## pyroxene-type GaBiO3
an optimally tuned hybrid (PBE-based) results
tuned SR EXX fraction: 22.7 %
Wannier function spread (tuning orbital): 1.04 Å²

## FeYSi2 (space group P21/m, no. 11), (100) face
r2SCAN results
surface energy σ: 1.54 J m⁻²

## NiGa7B8F32 (space group P1, no. 1), (-111) face
r2SCAN results
remark: perhaps lowered by a distortion
surface energy σ: 0.09 J m⁻²

## ScTlS2 (space group P63/mmc, no. 194), V_S⁰
r2SCAN results
net magnetic moment of the vacancy supercell relative to the pristine supercell: 0.00 μ_B

## ScLa3O6 (space group R-3, no. 148), Co_i
r²SCAN, against HSE06's band edges results
donor ionization energy: 1.53 eV
acceptor ionization energy ΔEA from the valence band edge: 4.48 eV
energy separation between the deepest defect level and the nearest band edge: 2.71 eV

## Pb2As2O5 (space group P21/c, no. 14)
r2SCAN results
net spin moment: 0.00 μB per atom

## CrAsO4 (space group I41md, no. 109), (310) face
r²SCAN+U results
surface energy σ: 1.24 J m⁻²

## Cr5N6 (space group P63/mcm, no. 193), Ga_i
r2SCAN results
remark: with one Cr atom pushed out of its site
V(host + one Ga atom) − V(host): 13.9 Å^3

## SmNdTe3 (space group Pnma, no. 62)
r²SCAN+rVV10 results
cell volume per atom: 31.9 A^3/atom

## V5Ge3C (space group P63/mcm, no. 193)
r2SCAN results
enthalpy of formation: -0.47 eV/atom

## Sc2AsS (space group R-3m, no. 166), Be_i
r2SCAN results
binding energy Eb of one inserted Be atom: -2.14 eV
V(host + one Be atom) − V(host): 6.3 Å^3
change in the cell's net magnetic moment due to a single beryllium interstitial: 0.00 μ_B

## PtBaSb (space group P-6m2, no. 187)
r2SCAN results
calculated E_gap: 0.00 eV
experiment: band gap 0 eV (a metal, no gap)

## Zr3ScC3O (space group Amm2, no. 38)
r2SCAN results
crystallographic density Dx: 6.06 g/cc
energy above the convex hull of competing phases: 44 meV atom⁻¹
E_coh per atom: 7.39 eV/atom
electronic DOS g(EF): 0.21 per eV per atom

## XeTe2O2F10 (space group P21/c, no. 14)
r²SCAN+rVV10 results
bulk elastic modulus: 15 GPa

## Ta2AlC MAX phase (space group P63/mmc)
RPBE results
remark: −1.94 eV on another face
O adsorption energy (RPBE): -2.281 eV

## Al2Ge2O7 (space group C2/c, no. 15)
G0W0@r²SCAN results
calculated G0W0 band gap: 7.01 eV